Computed values

According to r²SCAN, NbMo7 (P4/mmm) has a mean atomic volume of 15.9 Å³/atom.
At the PET-OMAD-S (machine-learned potential) level, Be2Hg3Te5 (No. 166) shows a mean atomic volume of 23.6 Å³/atom.
According to PET-OMat-S (machine-learned potential), AuPd5 (No. 12) has a mean atomic volume of 15.7 Å³/atom.
At the HSE12 level, NbIrCo (P63/mmc) shows a mean atomic volume of 13.5 Å³/atom.
At the r²SCAN level, Pb3Ag7 (No. 12) shows a mean atomic volume of 20.8 Å³/atom.
At the HSE12s level, CuIn4O7 (No. 12) (at 4 gigapascals) shows a mean atomic volume of 12.9 Å³/atom.
At the GFN1-xTB (tight binding) level, SiC (No. 115) (under biaxial strain of +1% in the (001) plane) shows a mean atomic volume of 11.4 Å³/atom. As measured, unstrained SiC (R3m) has a volume of 10.33 Å³/atom (diffraction).
At the optB88-vdW level, Ta7W (R-3m) shows a mean atomic volume of 17.9 Å³/atom.